Calculated properties

| Formula | Symmetry | System | Method | Remark | Result | expt. |
|---|---|---|---|---|---|---|
| Sc3InO | Pm-3m | - | PBEsol | - | lowest zone-center optical phonon frequency (negative if imaginary) 153.2 cm⁻¹; electron-phonon coupling parameter 0.278; electron mean free path at 300 K 5.862 nm | - |
| BaSi2 | P6/mmm | -3% biaxial strain in the (11-20) plane | r2SCAN | - | lowest zone-center optical phonon frequency (negative if imaginary) -29.41 cm⁻¹ | - |
| ScZrP$_{2}$ | R$\bar{3}$m | - | PBEsol | without LO-TO splitting | highest Γ-point phonon frequency 354 cm⁻¹ | - |
| LaZnGe | Imma | - | rev-vdW-DF2 | - | calculated band gap 0.0 eV | - |
| NbRu$_{2}$CN$_{2}$ | Amm2 | - | PBEsol | - | cell volume per atom 10 A^3/atom | - |
| Ta2ZnC | R-3m | - | PBEsol | without LO-TO splitting | highest Γ-point phonon frequency 695 cm⁻¹ | - |
| LiCaZnF$_{6}$ | P312 | - | PET-MAD-S 1.6 (machine-learned potential) | - | lowest zone-center optical phonon frequency (negative if imaginary) 145.2 cm⁻¹ | - |
| cristobalite-type PNO | I2$_{1}$2$_{1}$2$_{1}$ | -2% biaxial strain in the (010) plane | PBEsol | - | cell volume per atom 12 A^3/atom | - |
| CsKNa$_{2}$C$_{4}$ | Pmm2 | - | PET-OMat-S (machine-learned potential) | - | bulk modulus 22 GPa | - |
| PtTi$_{2}$S$_{3}$Se$_{3}$ | P3m1 | - | LDA | - | density of states within about 0.2 eV of the Fermi energy 0.225 states/eV per atom | - |
| anatase (TiO$_{2}$) | - | -0.75% uniaxial strain along [100] | HSE06 | - | calculated band gap 3.7 eV | unstrained TiO2 (anatase, I41/amd): band gap = 3.2 eV |
| TiPtGe | P6$_{3}$mc | - | PET-OMAD-S (machine-learned potential) | - | modulus of rigidity (Hill average) 47.90 GPa; VRH Young's modulus 129.8 GPa; c$_{11}$ 260.8 GPa; c$_{12}$ 176.7 GPa; c$_{13}$ 102.8 GPa; c$_{33}$ 151.5 GPa | - |
| ScCuSe$_{2}$ | P$\bar{4}$2$_{1}$m | - | r2SCAN | doubtful | static ε$_{r}$ 22 | - |
| Cu$_{2}$CdSnSSe$_{3}$ | Cm | +1% uniaxial strain along [010] | PBEsol | - | lowest zone-center optical phonon frequency (negative if imaginary) 48.32 cm⁻¹ | - |
| BaZrO3 | I4/mcm | -1.5% biaxial strain in the (001) plane | DSH | - | calculated smallest valence-to-conduction band gap at the same k-point 6.118 eV | unstrained BaZrO3 (cubic perovskite, Pm-3m): smallest direct gap = 4.89 eV (UV-visible transmittance) |
| ZnGePAs | R3m | - | LDA | - | cell volume per atom 21 A^3/atom | - |
| B2 YAg | - | - | LDA | - | cell volume per atom 22 A^3/atom | volume = 23.52 Å³/atom (diffraction) |
| HfVSi$_{2}$O$_{7}$ | C2 | at 4.5 GPa | LDA+U | - | maximum atom-resolved spin moment 2.701 Bohr magnetons | - |
| Ir$_{7}$In | Fm$\bar{3}$m | - | r2SCAN | - | density of states within about 0.2 eV of the Fermi energy 0.697 states/eV per atom | - |
| trigonal AlInBAs3 | P3m1 | - | MS0 | - | cell volume per atom 22 A^3/atom | - |
| rhombohedral AuSr2N | R3m | - | HSE06 | - | cell volume per atom 25 A^3/atom | AuSr2N (Cmcm): volume = 23.61 Å³/atom (diffraction) |
| In$_{3}$Au$_{4}$Zn | P4/mmm | - | r2SCAN | - | heat of formation -0.1 eV/atom | - |
| Sc2Mn2CoNi3 | Fmmm | - | SevenNet-l3i5 (machine-learned potential) | doubtful: it relaxed to a cell whose proportions differ from the given one's by over 8% | lowest zone-center optical phonon frequency (negative if imaginary) -89.38 cm⁻¹ | - |
| In$_{2}$O$_{3}$ | C2/m | on the lattice of Y2O3 | r2SCAN | - | nearest-neighbor distance averaged over all atoms 2.174 Å; average first-shell bond length around the In site 2.348 Å | - |
| ScIn$_{2}$YN$_{4}$ | R3m | - | MACE-MPA-0 (machine-learned potential) | - | c$_{44}$ 78.80 GPa; Poisson's ratio (Voigt–Reuss–Hill average) 0.258; aggregate compressional wave velocity V$_{P}$ 6.566 km s⁻¹; aggregate shear-wave velocity V$_{S}$ 3.749 km s⁻¹; θ$_{D}$^el 525.1 K | - |
| Y$_{2}$Ru$_{2}$Zn | Immm | - | r2SCAN | - | distance from Zn to its farthest first-shell neighbor 2.636 Å | - |
| Ag3Al | P-6m2 | - | PBEsol | - | θ$_{D}$^el 277.8 K | - |
| HfTiPd2W2 | Imm2 | +0.75% uniaxial strain along [010] | rev-vdW-DF2 | - | cell volume per atom 17 A^3/atom | - |
| CaNi$_{2}$P$_{2}$ | I4/mmm | - | PET-OMat-S (machine-learned potential) | - | heat of formation -0.9 eV/atom | - |
| PtF$_{2}$Br$_{2}$ | Cmmm | - | LDA | - | modulus of rigidity (Hill average) 23.29 GPa; VRH Young's modulus 60.26 GPa; Poisson's ratio (Voigt–Reuss–Hill average) 0.294 | - |
| La$_{2}$Rh | R$\bar{3}$m | -2.4% biaxial strain in the (0001) plane | optB88-vdW | - | density of states within about 0.2 eV of the Fermi energy 1.059 states/eV per atom; Fermi velocity averaged over the Fermi surface 3.511 10⁵ m/s; elastic strain energy 4.494 meV atom⁻¹; mean in-plane normal stress in the tension-positive convention -1.038 GPa | - |
| Ca$_{3}$Mg | Pm$\bar{3}$m | - | PBEsol | - | cell volume per atom 35 A^3/atom | - |